Computed values

MnCo2Sn3 (#65), biaxial ε_∥ = +1%, (100) plane; GGA-PBEsol (remark: without LO-TO splitting); top zone-centre optical mode 265 1/cm
Rh2O3(II)-type Ga2O3, biaxial ε_∥ = +1%, (010) plane; r²SCAN (remark: without LO-TO splitting); top zone-centre optical mode 718 1/cm [lab value: Ga2O3 (C2/m): highest zone-centre phonon 767 cm⁻¹ (at room temperature, by Raman scattering, on a single crystal)]
FeSi2 (#123), biaxial ε_∥ = -2.4%, (001) plane; HSE (remark: without LO-TO splitting); top zone-centre optical mode 582 1/cm
Ba2CrO4 (#139), in the Ba2MoO4 lattice; SevenNet-l3i5 (machine-learned potential) (remark: without LO-TO splitting); top zone-centre optical mode 446 1/cm
Mg3Cd2HgS6 (#156); r²SCAN (remark: without LO-TO splitting); top zone-centre optical mode 393 1/cm
CuZr3N4 (#139); MACE-MPA-0 (machine-learned potential) (remark: without LO-TO splitting); top zone-centre optical mode 344 1/cm
Y2AgO2 (#139); r²SCAN (remark: without LO-TO splitting); top zone-centre optical mode 525 1/cm
YTiN2 (#166), in the YHfN2 lattice; PET-OMat-S (machine-learned potential) (remark: without LO-TO splitting); top zone-centre optical mode 489 1/cm
wolframite-type GaTaO4; MACE-MPA-0 (machine-learned potential) (remark: without LO-TO splitting); top zone-centre optical mode 796 1/cm
Hg3ZnSe2Te2 (#160); PET-OMat-S (machine-learned potential) (remark: without LO-TO splitting); top zone-centre optical mode 171 1/cm
Ba5SSe4 (#71); PET-OMAD-S (machine-learned potential) (remark: without LO-TO splitting); top zone-centre optical mode 188 1/cm
Mn2RhIn (F-43m); GGA-PBEsol (remark: not the ground state; without LO-TO splitting); top zone-centre optical mode 234 1/cm
MgPbSeS (#109); PET-MAD-S 1.6 (machine-learned potential) (remark: without LO-TO splitting); top zone-centre optical mode 286 1/cm
ZnSiO3 ilmenite, uniaxial [1-100] strain of -0.75%; MACE-MPA-0 (machine-learned potential) (remark: without LO-TO splitting); top zone-centre optical mode 752 1/cm
Sr2As2O2S3 (#12); r²SCAN (remark: without LO-TO splitting); top zone-centre optical mode 729 1/cm
LiThNSe (#166); PBE0-1/3 (remark: without LO-TO splitting); top zone-centre optical mode 588 1/cm
LaBiO2Te (#107); LDA (remark: without LO-TO splitting); top zone-centre optical mode 420 1/cm
Pb2Cd2S3Se (#166); GGA-PBEsol (remark: without LO-TO splitting); top zone-centre optical mode 242 1/cm
Ba3MoO6 (#12), biaxial ε_∥ = -1%, (010) plane; r²SCAN (remark: without LO-TO splitting); top zone-centre optical mode 767 1/cm
Nb2Rh (#140); BEEF-vdW (remark: without LO-TO splitting); top zone-centre optical mode 304 1/cm
Be2CdZnO4 (P3m1); GGA-PBEsol (remark: without LO-TO splitting); top zone-centre optical mode 942 1/cm
L12 CrPt3 (Pm-3m); GGA-PBEsol (remark: without LO-TO splitting); top zone-centre optical mode 207 1/cm
CoNi5 (#189); r²SCAN (remark: without LO-TO splitting); top zone-centre optical mode 291 1/cm
CuAl2-type FeGe2, uniaxial [001] strain of -2.4%; GGA-PBEsol (remark: without LO-TO splitting); top zone-centre optical mode 328 1/cm